Calculated properties

aluminium tetraoxycarbide (Cmc2_1, orthorhombic), uniaxial strain ε = -0.5% along [100]
functional: MACE-MPA-0 (machine-learned potential)
volume: 12.6 Å3/atom
experimental value: unstrained Al4CO4 (Cmc21): volume 12.46 Å³/atom (diffraction)

V3Mo2Cr4 (P-3m1, trigonal), at 15 GPa
functional: r²SCAN
volume: 12.2 Å3/atom

CuAuBi2Te6 (Cm), +1.6% uniaxial strain along [001]
functional: GGA-PBEsol
volume: 32.6 Å3/atom

Li14P2N6O3 (P-3, trigonal), -2.4% (0001) biaxial strain
functional: TPSS
m_h* (harmonic average over directions): 2.130 m_e

Al3In2N5 (Immm)
functional: r²SCAN
lowest ω_opt(Γ) (< 0 if imaginary): -158.0 cm⁻¹

RbCu4Bi3 (P4/mmm, tetragonal)
functional: SevenNet-l3i5 (machine-learned potential)
bulk modulus K: 30 GPa

Hf2WRu3Si3 (Amm2)
functional: PET-OMat-S (machine-learned potential)
remark: without LO-TO splitting
maximum zone-center phonon frequency (no LO-TO splitting): 415 cm⁻¹

lead polonide (F-43m, cubic)
functional: LDA (VWN)
theoretical minimum direct band gap: 0.827 eV

Pt3Cu2 (R-3m, rhombohedral)
functional: PET-OMAD-S (machine-learned potential)
elastic tensor component C44: 50.56 GPa
Hill-averaged Poisson ratio: 0.342
aggregate compressional wave velocity V_P: 4.332 km s⁻¹
transverse elastic wave velocity in the polycrystal: 2.123 km s⁻¹
Debye temperature from elastic constants: 296.6 K

gamma-brass Cu9In4, at 10 GPa
functional: GGA-PBEsol
lattice parameter a: 8.846 Å
ρ_calc: 9.895 g/cm3
mean nearest-neighbour (NN) spacing: 2.494 Å
shortest bond length from Cu to its first coordination sphere: 2.428 Å
maximum first-shell bond length around copper: 3.146 Å
volumetric strain: -6.512 %
experimental value: Cu9In4 (cubic, P-43m) at ambient pressure: a = 9.097 Å

Co3RuNi4Si4 (P-1, triclinic), +2% (100) biaxial strain
functional: HSE06
theoretical band gap: 0.00 eV

Ca2PbI6 (P-31m, trigonal)
functional: PBEsol+D3(BJ)
remark: doubtful
CBM effective mass: 0.55 m_e